Calculated properties

- W$_2$S$_3$Se, atomically thin sheet, uniaxially strained by +4% along a shortest lattice vector: DFT-r2SCAN calculated VBM–CBM gap 1.54 eV
- In$_2$GaAlS$_6$ [P$\bar{6}$m2, No. 187], at a pressure of 1 GPa: rVV10 calculated VBM–CBM gap 0.40 eV
- AgCuI$_2$ [P3m1, No. 156]: DFT-PBEsol calculated VBM–CBM gap 1.04 eV
- NiFe [C2/m, No. 12], under biaxial strain of -0.75% in the (100) plane: DFT-PBE calculated VBM–CBM gap 0.00 eV
- BiSbS3, sheet: HSE06@PBE calculated VBM–CBM gap 1.40 eV
- MgBeO$_2$ [P3m1, No. 156]: GW (G₀W₀@PBE) calculated VBM–CBM gap 6.99 eV
- W$_6$ZnSiSe$_6$ [P$\bar{6}$, No. 174]: revPBE calculated VBM–CBM gap 0.00 eV
- TiCd [Pm$\bar{3}$m, No. 221]: DFT-PBEsol calculated VBM–CBM gap 0.00 eV
- Li$_{16}$Sb$_2$N$_8$O [R$\bar{3}$, No. 148]: TPSS calculated VBM–CBM gap 2.41 eV
- ZrSi$_2$O$_6$ [C222, No. 21]: mBJ calculated VBM–CBM gap 6.50 eV
- AgIn$_5$S$_8$ [F$\bar{4}$3m, No. 216], under biaxial strain of +2% in the (001) plane: PW91 calculated VBM–CBM gap 0.00 eV; vs measured: unstrained AgIn5S8 (alloy, Fd-3m): band gap 1.8 eV (optical absorption)
- HfZr3Si4 [Pm], on the lattice of HfTi3Si4: DFT-PBEsol calculated VBM–CBM gap 0.00 eV
- Ag$_5$CuSn$_6$ [P$\bar{3}$m1, No. 164], under biaxial strain of -1% in the (0001) plane: LDA (VWN) calculated VBM–CBM gap 0.00 eV
- CuAsF$_4$ [R$\bar{3}$m, No. 166]: HSE03 calculated VBM–CBM gap 1.84 eV
- Cs$_2$InBiCl$_6$ [P4/mmm, No. 123], strained +1.5% in shear between [110] and [001]: PW91 calculated VBM–CBM gap 0.00 eV
- MgPdTe$_4$ [P2$_1$/c, No. 14]: DFT (LDA) calculated VBM–CBM gap 0.00 eV
- InTe [P$\bar{6}$m2, No. 187]: PBE0 calculated VBM–CBM gap 1.40 eV; vs measured: InTe (tetragonal TlSe-type, I4/mcm): band gap 0.4 eV (77 K, scanning tunnelling spectroscopy)
- ScAlN$_2$ [P4/mmm, No. 123]: r2SCAN0 calculated VBM–CBM gap 2.90 eV
- rhombohedral AgTaO$_3$ [R3c, No. 161]: DFT-HSE06 calculated VBM–CBM gap 3.31 eV
- Cu$_2$InGaSe$_4$ [I$\bar{4}$, No. 82], under biaxial strain of -1.5% in the (001) plane: DFT-PBEsol calculated VBM–CBM gap 0.00 eV
- KSe [P$\bar{6}$2m, No. 189], constrained to the KTe lattice: DFT-PBEsol calculated VBM–CBM gap 0.80 eV
- monoclinic Li$_2$ZrO$_3$ [C2/c, No. 15]: DFT-HSE06 calculated VBM–CBM gap 5.55 eV; vs measured: smallest direct gap 5.5 eV (powder, UV-vis diffuse reflectance)
- InAlSn$_2$O$_6$ [R3, No. 146], under biaxial strain of -0.5% in the (0001) plane: DFT-PBEsol calculated VBM–CBM gap 1.16 eV
- BaEu$_3$O$_4$ [Pm$\bar{3}$m, No. 221]: DFT-HSE06 calculated VBM–CBM gap 0.64 eV
- In2Ga3N2As3 [Imm2], -1% uniaxial strain along [100]: r2SCAN+D3(BJ) calculated VBM–CBM gap 0.00 eV
- SnZnSi$_2$O$_6$ [C2/c, No. 15], under biaxial strain of +2.25% in the (100) plane: HSE06@PBE calculated VBM–CBM gap 4.21 eV
- ZrTiN2 [P4/mmm], -1.2% biaxial strain in the (001) plane: DFT-PBE calculated VBM–CBM gap 0.00 eV
- Mo$_2$SeTe$_3$ [P3m1, No. 156], +1% uniaxial deformation along [0001]: GW (G₀W₀@PBE) calculated VBM–CBM gap 0.98 eV
- ReGe$_2$ [C2/m, No. 12]: DFT-PBE calculated VBM–CBM gap 0.00 eV
- ZnCd3S4 [Amm2], Ima2 order: HSE06@PBE calculated VBM–CBM gap 2.02 eV
- Lu$_2$GaAlO$_6$ [Cm, No. 8]: DFT-PBEsol calculated VBM–CBM gap 3.33 eV
- GaBP$_2$ [P$\bar{4}$m2, No. 115], at a pressure of 10 GPa: PBEsol+D3(BJ) calculated VBM–CBM gap 0.00 eV